Calculated properties

When CeNiC2 in Amm2 is calculated with r²SCAN+D3, the isotropic shear modulus is 88.2 GPa, the isotropic Young's modulus is 220 GPa, the isotropic Poisson's ratio is 0.247, the elastic constant C11 is 198 GPa, the elastic constant C12 is 69.5 GPa and the elastic constant C13 is 81.7 GPa.
We ran DFT (PBEsol) on alpha-BiB3O6 in C2 and found that its isotropic shear modulus is 25.7 GPa, its isotropic Young's modulus is 65.0 GPa, its isotropic Poisson's ratio is 0.265, its elastic constant C11 is 188 GPa, its elastic constant C12 is 65.4 GPa and its elastic constant C13 is 63.3 GPa.
When zircon-type HoO4V is calculated with optB88-vdW, the isotropic shear modulus is 52.8 GPa, the isotropic Young's modulus is 141 GPa, the isotropic Poisson's ratio is 0.333, the elastic constant C11 is 259 GPa, the elastic constant C12 is 51.1 GPa and the elastic constant C13 is 86.7 GPa. In experiments on it, the C11 is 246.4 GPa.
We ran DFT (PBE) on zincblende AsGa in F-43m, cubic and found that its isotropic shear modulus is 40.7 GPa, its isotropic Young's modulus is 99.9 GPa, its isotropic Poisson's ratio is 0.227, its elastic constant C11 is 99.5 GPa, its elastic constant C12 is 41.8 GPa and its elastic constant C13 is 41.8 GPa. In the lab, it shows a shear modulus of 48.8 GPa (zincblende, isotropic polycrystal average), a Young's modulus of 124 GPa, a Poisson's ratio of 0.24, a C11 of 118.8 GPa (single crystal, 293 K, ultrasonic) and a C12 of 53.8 GPa (cubic, single crystal).